GGA-PBEsol predicts that BaAlSiH in P3m1 (-1.6% uniaxial strain along [0001]) has a Voigt–Reuss–Hill shear modulus of 42.54 GPa, a Young's modulus (Voigt–Reuss–Hill average) of 101.5 GPa, an elastic stiffness constant C11 of 138.8 GPa, an elastic stiffness constant C12 of 33.08 GPa and an elastic stiffness constant C13 of 29.90 GPa.
PET-MAD-S 1.6 (machine-learned potential) predicts that ZrNb₂CN₂ in No. 139 has a Voigt–Reuss–Hill shear modulus of 128.2 GPa, a Young's modulus (Voigt–Reuss–Hill average) of 326.5 GPa, an elastic stiffness constant C11 of 377.6 GPa, an elastic stiffness constant C12 of 229.4 GPa, an elastic stiffness constant C13 of 96.56 GPa and an elastic stiffness constant C33 of 558.1 GPa.
PET-OMAD-S (machine-learned potential) predicts that Ru₂Al₃ in No. 139 has a Voigt–Reuss–Hill shear modulus of 96.60 GPa, a Young's modulus (Voigt–Reuss–Hill average) of 245.6 GPa, an elastic stiffness constant C11 of 287.9 GPa, an elastic stiffness constant C12 of 142.0 GPa, an elastic stiffness constant C13 of 122.5 GPa and an elastic stiffness constant C33 of 262.4 GPa.
PET-OMAD-S (machine-learned potential) gives A15 V3Ir in Pm-3n a Voigt–Reuss–Hill shear modulus of 111.1 GPa, a Young's modulus (Voigt–Reuss–Hill average) of 288.0 GPa, an elastic stiffness constant C11 of 407.5 GPa, an elastic stiffness constant C12 of 149.0 GPa, an elastic stiffness constant C44 of 100.4 GPa and a Voigt-Reuss-Hill Poisson ratio ν_VRH of 0.296.
GGA-PBEsol gives InAl₃P₄ in No. 215 a Voigt–Reuss–Hill shear modulus of 41.52 GPa, a Young's modulus (Voigt–Reuss–Hill average) of 106.5 GPa, an elastic stiffness constant C11 of 118.7 GPa, an elastic stiffness constant C12 of 63.03 GPa and an elastic stiffness constant C44 of 54.30 GPa.
GGA-PBEsol predicts that antifluorite K₂S has a Voigt–Reuss–Hill shear modulus of 10.16 GPa, a Young's modulus (Voigt–Reuss–Hill average) of 26.22 GPa, an elastic stiffness constant C11 of 36.79 GPa, an elastic stiffness constant C12 of 12.81 GPa, an elastic stiffness constant C44 of 9.10 GPa and a Voigt-Reuss-Hill Poisson ratio ν_VRH of 0.290.
DFT-LDA gives rock-salt LiF a Voigt–Reuss–Hill shear modulus of 62.33 GPa, a Young's modulus (Voigt–Reuss–Hill average) of 151.0 GPa, an elastic stiffness constant C11 of 159.7 GPa, an elastic stiffness constant C12 of 50.77 GPa and an elastic stiffness constant C44 of 68.19 GPa. In experiments on it, the shear modulus is 48.98 GPa (rock salt, 298 K, adiabatic, Hill average from single-crystal constants, ultrasonic pulse), the Young's modulus is 110 GPa, the C11 is 111.2 GPa (single crystal, 300 K), the C12 is 42 GPa (rock-salt, single crystal, 293 K) and the C44 is 63.64 GPa (NaCl type, single crystal, 298 K).
GGA-PBEsol predicts that InAlN2 in R3m (-0.5% biaxial strain in the (0001) plane) has a Voigt–Reuss–Hill shear modulus of 74.91 GPa, a Young's modulus (Voigt–Reuss–Hill average) of 195.5 GPa, an elastic stiffness constant C11 of 284.2 GPa, an elastic stiffness constant C12 of 108.7 GPa and an elastic stiffness constant C13 of 92.07 GPa.
GGA-PBEsol gives SrAlSiH in P3m1 a Voigt–Reuss–Hill shear modulus of 43.50 GPa, a Young's modulus (Voigt–Reuss–Hill average) of 103.2 GPa, an elastic stiffness constant C11 of 152.2 GPa, an elastic stiffness constant C12 of 42.24 GPa, an elastic stiffness constant C13 of 25.00 GPa and an elastic stiffness constant C33 of 59.96 GPa.
GGA-PBEsol predicts that BaCd₂P₂ in No. 164 has a Voigt–Reuss–Hill shear modulus of 34.87 GPa, a Young's modulus (Voigt–Reuss–Hill average) of 87.24 GPa, an elastic stiffness constant C11 of 112.9 GPa, an elastic stiffness constant C12 of 33.62 GPa and an elastic stiffness constant C13 of 33.36 GPa.
GGA-PBEsol predicts that zinc-blende ZnS (+2.4% (001) biaxial strain) has a Voigt–Reuss–Hill shear modulus of 34.22 GPa, a Young's modulus (Voigt–Reuss–Hill average) of 88.90 GPa, an energy relative to the unstrained structure of 5.316 meV per atom, a Voigt-Reuss-Hill Poisson ratio ν_VRH of 0.299 and a speed of sound (longitudinal, polycrystalline) of 5.359 km/s. Experimentally, unstrained ZnS (cubic, F-43m) has a shear modulus of 33 GPa (293 K, polycrystal average from single-crystal data). Experimentally, unstrained ZnS (sphalerite, F-43m) has a Poisson's ratio of 0.29 (CVD material). Experimentally, unstrained ZnS (zinc blende, F-43m) has a Young's modulus of 74.5 GPa. Experimentally, unstrained ZnS (β, F-43m) has a longitudinal speed of sound of 5.51 km/s.
PET-OMAD-S (machine-learned potential) predicts that rock-salt InTe has a Voigt–Reuss–Hill shear modulus of 17.02 GPa, a Young's modulus (Voigt–Reuss–Hill average) of 45.39 GPa, an elastic stiffness constant C11 of 77.65 GPa, an elastic stiffness constant C12 of 29.17 GPa, an elastic stiffness constant C44 of 13.39 GPa and a Voigt-Reuss-Hill Poisson ratio ν_VRH of 0.333.
GGA-PBEsol predicts that zinc-blende GaSb (ε_[001] = +3%, uniaxial) has a Voigt–Reuss–Hill shear modulus of 30.11 GPa, a Young's modulus (Voigt–Reuss–Hill average) of 74.97 GPa, an energy relative to the unstrained structure of 4.382 meV per atom, a Voigt-Reuss-Hill Poisson ratio ν_VRH of 0.245, a speed of sound (longitudinal, polycrystalline) of 4.020 km/s and a polycrystalline transverse sound velocity of 2.337 km/s. Measurements on unstrained GaSb (F-43m) find a Poisson's ratio of 0.248 (isotropic average of measured elastic constants), a longitudinal speed of sound of 4.3 km/s and a transverse speed of sound of 2.52 km/s. Measurements on unstrained GaSb (sphalerite, F-43m) find a Young's modulus of 76 GPa. Measurements on unstrained GaSb (zincblende, F-43m) find a shear modulus of 35.4 GPa (isotropic polycrystal average).
GGA-PBEsol gives Mg2TiSiO6 in R3 a Voigt–Reuss–Hill shear modulus of 102.0 GPa, a Young's modulus (Voigt–Reuss–Hill average) of 258.6 GPa, a highest zone-center phonon frequency of the computed cell of 719.1 1/cm, a mixing energy relative to MgTiO₃ and MgSiO₃ in the R3̄ structure of 28.15 meV per atom, a Voigt-Reuss-Hill Poisson ratio ν_VRH of 0.268 and a speed of sound (longitudinal, polycrystalline) of 9.133 km/s.
PET-OMAD-S (machine-learned potential) gives rock-salt YN in Fm-3m a Voigt–Reuss–Hill shear modulus of 121.2 GPa, a Young's modulus (Voigt–Reuss–Hill average) of 289.1 GPa, an elastic stiffness constant C11 of 329.0 GPa, an elastic stiffness constant C12 of 70.61 GPa, an elastic stiffness constant C44 of 116.2 GPa and a Voigt-Reuss-Hill Poisson ratio ν_VRH of 0.193.
PET-OMAD-S+D3(BJ) (machine-learned potential) predicts that YSc2GaN4 in Cmmm has a Voigt–Reuss–Hill shear modulus of 121.6 GPa, a Young's modulus (Voigt–Reuss–Hill average) of 303.8 GPa, a Voigt-Reuss-Hill Poisson ratio ν_VRH of 0.249, a speed of sound (longitudinal, polycrystalline) of 8.042 km/s, a polycrystalline transverse sound velocity of 4.651 km/s and a θD from the mean sound velocity of 686.1 K.
GGA-PBEsol predicts that GeSi₃ in No. 115 has a Voigt–Reuss–Hill shear modulus of 59.38 GPa, a Young's modulus (Voigt–Reuss–Hill average) of 145.4 GPa, an elastic stiffness constant C11 of 175.3 GPa, an elastic stiffness constant C12 of 30.94 GPa and an elastic stiffness constant C13 of 57.82 GPa.
MACE-MPA-0 (machine-learned potential) gives TiSiC₂ in No. 160 a Voigt–Reuss–Hill shear modulus of 59.35 GPa, a Young's modulus (Voigt–Reuss–Hill average) of 158.3 GPa, an elastic stiffness constant C11 of 285.9 GPa, an elastic stiffness constant C12 of 155.4 GPa, an elastic stiffness constant C13 of 85.40 GPa and an elastic stiffness constant C33 of 230.1 GPa.
PET-OMAD-S (machine-learned potential) gives YTlTe₂ in No. 166 a Voigt–Reuss–Hill shear modulus of 20.25 GPa, a Young's modulus (Voigt–Reuss–Hill average) of 51.01 GPa, an elastic stiffness constant C11 of 62.19 GPa, an elastic stiffness constant C12 of 17.97 GPa, an elastic stiffness constant C13 of 26.01 GPa and an elastic stiffness constant C33 of 53.97 GPa.
PET-OMAD-S (machine-learned potential) gives ZnTe in No. 216 a Voigt–Reuss–Hill shear modulus of 23.46 GPa, a Young's modulus (Voigt–Reuss–Hill average) of 60.71 GPa, an elastic stiffness constant C11 of 68.96 GPa, an elastic stiffness constant C12 of 39.15 GPa, an elastic stiffness constant C44 of 31.80 GPa and a Voigt-Reuss-Hill Poisson ratio ν_VRH of 0.294. As measured, ZnTe (F-43m) has a shear modulus of 23.5 GPa, a Young's modulus of 64 GPa (zincblende, isotropic polycrystal average), a C11 of 71.5 GPa (cubic, single crystal, 298 K), a C12 of 40.78 GPa (cubic, single crystal, 298 K), a C44 of 30.8 GPa (cubic) and a Poisson's ratio of 0.3.
PET-OMAD-S (machine-learned potential) predicts that SrP in No. 189 has a Voigt–Reuss–Hill shear modulus of 27.43 GPa, a Young's modulus (Voigt–Reuss–Hill average) of 68.62 GPa, an elastic stiffness constant C11 of 75.71 GPa, an elastic stiffness constant C12 of 32.86 GPa, an elastic stiffness constant C13 of 27.39 GPa and an elastic stiffness constant C33 of 86.83 GPa.
GFN1-xTB (tight binding) gives InGaAlP₃ in No. 156 a Voigt–Reuss–Hill shear modulus of 33.81 GPa, a Young's modulus (Voigt–Reuss–Hill average) of 87.47 GPa, an elastic stiffness constant C11 of 119.8 GPa, an elastic stiffness constant C12 of 46.42 GPa, an elastic stiffness constant C13 of 41.94 GPa and an elastic stiffness constant C33 of 135.7 GPa.
PET-OMAD-S (machine-learned potential) predicts that Ta₃NbP₄ in No. 5 has a Voigt–Reuss–Hill shear modulus of 105.2 GPa, a Young's modulus (Voigt–Reuss–Hill average) of 267.6 GPa, a highest zone-center phonon frequency of the computed cell of 401.6 1/cm, a mixing energy relative to NbP and TaP in the I41md structure of -1.883 meV per atom, a Voigt-Reuss-Hill Poisson ratio ν_VRH of 0.272 and a speed of sound (longitudinal, polycrystalline) of 5.742 km/s.
PET-OMAD-S (machine-learned potential) gives zircon-type ScPO4 in I41/amd a Voigt–Reuss–Hill shear modulus of 83.71 GPa, a Young's modulus (Voigt–Reuss–Hill average) of 213.4 GPa, an elastic stiffness constant C11 of 274.5 GPa, an elastic stiffness constant C12 of 39.87 GPa, an elastic stiffness constant C13 of 114.0 GPa and an elastic stiffness constant C33 of 392.1 GPa.